Calculated properties

Formula  Symmetry  Case  Method  Remark  Cell volume per atom [Å³ per atom]  experimental value
V3TaSi3Ge  Pm, no. 6  -  PET-MAD-S 1.6 (machine-learned potential)  doubtful: it relaxed to a cell whose proportions differ from the given one's by over 8%  13.9  -
1T-PtSe2  -  +1.2% biaxial strain parallel to (0001)  PBE+D3(BJ)  -  19.9  unstrained PtSe2 (P-3m1): volume = 20.18 Å³/atom (diffraction)
4H-Si  -  -  LDA  -  19.5  Si (Fd-3m): volume = 20.02 Å³/atom (diffraction)
Ti2LaNaO6  Cmmm, no. 65  -  r2SCAN  -  11.6  -
Pb2TeSe  P4/mmm  -  r²SCAN+rVV10  -  31.7  -
Mo2W2TaC5  P3m1, no. 156  P3m1 configuration, 7% heteroatomic pairs  PBEsol  -  10.4  -
Ba4KSb3O  I4/mcm, no. 140  -0.75% biaxial strain parallel to (010)  r2SCAN  -  36.4  -
HfSc2SrO6  P4/mmm, no. 123  -  SevenNet-0 (machine-learned potential)  -  12.8  -
ordered PtNiGe0.5Si1.5  Pm, no. 6  -  PBE  -  14.2  -
Y2HfMg  Pmm2, no. 25  pressure: 8 GPa  MACE-MPA-0 (machine-learned potential)  -  24.0  -
ilmenite BiAgO3  -  -  PBEsol  -  14.4  volume = 14.81 Å³/atom (diffraction)
TaHfC2  P4/mmm, no. 123  -  PET-MAD-S 1.6 (machine-learned potential)  -  11.7  -
NbHf2Sc  Pmm2, no. 25  -2% biaxial strain parallel to (001)  PBEsol  -  20.4  -
SnSiGe2  R3m  +1% biaxial strain in the (0001) plane  SevenNet-l3i5 (machine-learned potential)  -  25.5  -
cubic In2O3  -  -  PBEsol  -  13.1  volume = 12.94 Å³/atom (diffraction)
MoTaS2Se2  P-6m2, no. 187  -  PBE+D3(BJ)  -  19.3  -